Computed values

| Crystal | Space group | System | Method | Calculated lowest direct band-gap energy E$_{dir}$ [eV] | measured |
|---|---|---|---|---|---|
| K2CaSn2S4 | C2/m | +1.2% biaxial strain in the (100) plane | r²SCAN0+SOC | 2.396 | - |
| F$_6$PRb | C2/m | - | hybrid DFT (HSE06) | 9.748 | - |
| At$_3$CaRb | P6$_3$/mmc | in the unit cell of CsCaAt$_3$ | DD-r²SCANH | 4.517 | - |
| At$_2$Zn | P-3m1 | - | DD-r²SCANH | 2.875 | - |
| Ga2PSb | P-4m2 | - | LC-ωPBE | 5.240 | - |
| BiLaNa$_2$S$_3$Te | Pm | -0.5% [001] uniaxial strain | GW (G₀W₀@r²SCAN) | 2.945 | - |
| AsCa$_4$ClTe$_2$ | I4/mmm | - | DD-r²SCANH | 2.731 | - |
| MoO$_3$-II | - | +1.5% strain along [001], no Poisson relaxation | HISS+SOC | 4.948 | MoO3 (orthorhombic alpha-MoO3, Pnma): smallest direct gap = 3.2 eV (nanostructure, diffuse reflectance spectroscopy) |